DFT results

1. Al₂GaAs₃ (Cm, monoclinic), neutral As vacancy (V_As) (site 1 of 6), 36-atom simulation cell: PBEsol calculated largest E_g near the Fermi energy 0.457 eV, calculated ε(lowest unoccupied) − ε(highest occupied) 0.000 eV
2. ordered Sn₀.₅Ge₀.₅Se (R3m, rhombohedral), (11-20) slab, 6.2 Å thick film: PBE IP 4.68 eV
3. SnNiCuAg (Pmn2₁, orthorhombic), (100) slab, 4.5 Å thick film: r²SCAN (remark: doubtful: it includes the strain energy of another functional's geometry) surface energy per unit area 1.00 J/m^2
4. ordered W₀.₅Mo₀.₅S₂ (P-6m2, hexagonal), substitutional Nb impurity at the W site (Nb_W), 1 out of 4: r2SCAN+D3(BJ) calculated largest E_g near the Fermi energy 0.397 eV, calculated ε(lowest unoccupied) − ε(highest occupied) 0.000 eV; vs experimental value: undoped W0.5Mo0.5S2 (alloy, P63/mmc): band gap = 1.4 eV (photoluminescence at ambient conditions)
5. 2H-AlCuO₂ (P6₃/mmc, hexagonal), substitutional Ge impurity at the Al site (Ge_Al), 1 out of 8: PBE unit-cell edge length a 2.900 Å, c-axis lattice parameter 11.55 Å, average nearest-neighbor distance at the 6-coordinate dopant site 1.979 Å, volumetric strain based on volume per atom 2.449 %
6. ordered Sc₀.₅In₀.₅N (P4/mmm, tetragonal), (110) slab, 4.6 Å thick film: PBEsol IP 3.88 eV
7. ordered Cd₀.₈Zn₀.₂S (Cm, monoclinic): PET-OMAD-S (machine-learned potential) Hill shear modulus 19.47 GPa, VRH-averaged elastic modulus E 52.91 GPa, polycrystalline Poisson's ratio ν (Hill average) 0.359, longitudinal wave velocity of the polycrystalline aggregate 4.305 km/s, speed of sound (shear waves, polycrystal) 2.021 km/s, Debye temperature Θ_D from the average sound velocity 236.4 K
8. ordered SnS₀.₅Se₁.₅ (P3m1, trigonal): PBE+D3(BJ) unit-cell edge length a 3.797 Å, c-axis lattice parameter 11.91 Å
9. rhombohedral AlBiO₃: r²SCAN formation energy from the elements -2.26 eV/atom
10. CoFeTe₂ (P-4m2, tetragonal): LDA lowest zone-centre optic mode frequency (negative when imaginary) 83.92 1/cm
11. ordered Sc₀.₅Al₀.₅N (P3m1, trigonal), (11-20) slab, 8.3 Å thick film: HSE06 calculated direct gap E_g,dir 3.231 eV
12. Nb₆SrBaO₁₂ (R3m, rhombohedral): r²SCAN density 6.655 g/cm³, mean nearest-neighbour distance 2.124 Å, unit-cell edge length a 12.18 Å, c-axis lattice parameter 5.679 Å, mean interatomic distance between strontium and its 8 nearest neighbouring atoms 2.629 Å, mean interatomic distance between barium and its 8 nearest neighbouring atoms 2.688 Å
13. TaSSe, P substituting for S in a sheet, 1 in 12: r2SCAN+rVV10+SOC (remark: doubtful: it includes the strain energy of another functional's geometry) energy of substitution 1.49 eV
14. NiAl2 (P-3m1), neutral Ni vacancy, 27-atom cell: WC density of states within about 0.4 eV of the Fermi energy 0.459 states/eV per atom
15. WZnSrBaO₆ (F-43m, cubic): GW (G0W0 from PBE) calculated band gap 4.42 eV; vs experimental value: WZnSrBaO6 (Fm-3m): band gap = 3.5 eV (powder, 295 K, diffuse reflectance)
16. VZr (Pm-3m, cubic): r²SCAN (remark: doubtful: it includes the strain energy of another functional's geometry) enthalpy of mixing ΔH_mix with respect to pure Im-3m vanadium and Im-3m zirconium -50.96 meV atom⁻¹